DFT results

Q: What does mBJ give for ScInO3 [R32] (+1% uniaxial strain along [1-100])?
A: The calculated minimum vertical band gap is 5.005 eV.

Q: What does GW (G0W0 from PBE) give for CaFeH₆Mg [F-43m] (+1.5% (110) biaxial strain)?
A: The calculated minimum vertical band gap is 2.606 eV.

Q: What does optB86b-vdW give for tungsten sulfoselenide [P-6m2]?
A: The calculated minimum vertical band gap is 1.528 eV.
Experimentally, WSeS (alloy, P63/mmc) has an optical gap of 1.77 eV (1 layer, micro-photoluminescence peak).

Task: estimate the PBE0 result for HgNa₄Sb₂ [R-3m].
Answer: calculated minimum vertical band gap 2.109 eV

Task: estimate the DFT (PBEsol) result for cubic silver oxide (-0.8% (110) biaxial strain) (remark: doubtful: the gap is so narrow that the bands may be crossed or inverted).
Answer: calculated minimum vertical band gap 0.023 eV
Measurements on unstrained Ag2O (Pn-3m) find a band gap of 1.2 eV (300 K).

Task: estimate the PBEsol0 result for AlGaInP₃ [P3m1].
Answer: calculated minimum vertical band gap 2.492 eV

Q: What does HSE06 hybrid DFT give for ZnInAlO4 [Imma]?
A: The calculated minimum vertical band gap is 3.872 eV.

Task: estimate the PBE+U result for Cu₇InO₄ [C2/m].
Answer: calculated minimum vertical band gap 0.776 eV

Q: What does HSE06 hybrid DFT give for In₄N₈Sc₃Y [P3m1] (-3% (11-20) biaxial strain)?
A: The calculated minimum vertical band gap is 1.736 eV.

Q: What does HSE06@PBE give for C-type lutetium pyrosilicate (+3% (001) biaxial strain)?
A: The calculated minimum vertical band gap is 6.279 eV.
When unstrained Lu2Si2O7 (C2/m) is measured, the optical gap is 7.15 eV (10 K, exciton peak in synchrotron VUV luminescence excitation).

Task: estimate the DFT-LDA result for silica [I4/mmm].
Answer: calculated minimum vertical band gap 5.322 eV
Experiment gives SiO2 (P42/mnm) an optical gap of 8.75 eV (single crystal, 290 K, optical absorption threshold).

Q: What does r2SCAN meta-GGA give for Hf₂O₉Pb₃Zr [P4/mmm]?
A: The calculated minimum vertical band gap is 2.920 eV.